Calculated properties

[SevenNet-l3i5 (machine-learned potential)] NaLaIrO4 [I4mm, No. 107]: bulk modulus = 128 GPa
[MACE-MPA-0 (machine-learned potential)] RuGe2 [Cmce, No. 64]: bulk modulus = 137 GPa
[PET-OMat-S+D3(BJ) (machine-learned potential)] Ga4AlN5 [Cm, No. 8]: bulk modulus = 180 GPa
[DFT-PBEsol] Ba2AlNbO6 [P4/mmm, No. 123]: bulk modulus = 169 GPa
[DFT-PBE] Hf2Zr3N5 [R-3m, No. 166]: bulk modulus = 254 GPa
[DFT-PBE] LiRuIn2 [Fm-3m, No. 225]: bulk modulus = 96 GPa
[DFT-PBEsol] In2AlP2As [P3m1, No. 156]: bulk modulus = 68 GPa
[DFT-PBEsol] rutile MnF2: bulk modulus = 94 GPa [experiment: bulk modulus 89.44 GPa (rutile, 293 K, adiabatic, Hill average of single-crystal constants, pulse ultrasonic)]
[PET-OMat-S (machine-learned potential)] Ca10As5ClBr4 [R-3m, No. 166]: bulk modulus = 30 GPa
[DFT (LDA)] InTe [C2/m, No. 12]: bulk modulus = 29 GPa [experiment: InTe (I4/mcm): bulk modulus 28.7 GPa (high-pressure diffraction)]
[PET-OMat-S (machine-learned potential)] PbSnO2Se [P4/mmm, No. 123]: bulk modulus = 85 GPa
[DFT-PBEsol] L12 ScAl3 [Pm-3m, No. 221]: bulk modulus = 92 GPa [experiment: bulk modulus 91.5 GPa (L12 ordered cubic, 298 K)]
[DFT-PBEsol] MoNiSi [F-43m, No. 216]: bulk modulus = 199 GPa
[DFT-PBE] HfSiC2 [P3m1, No. 156]: bulk modulus = 164 GPa
[PET-OMat-S (machine-learned potential)] Ta3NbC4 [Cmmm]: bulk modulus = 310 GPa
[PET-MAD-S 1.6 (machine-learned potential)] W4GaTe8 [F-43m, No. 216]: bulk modulus = 76 GPa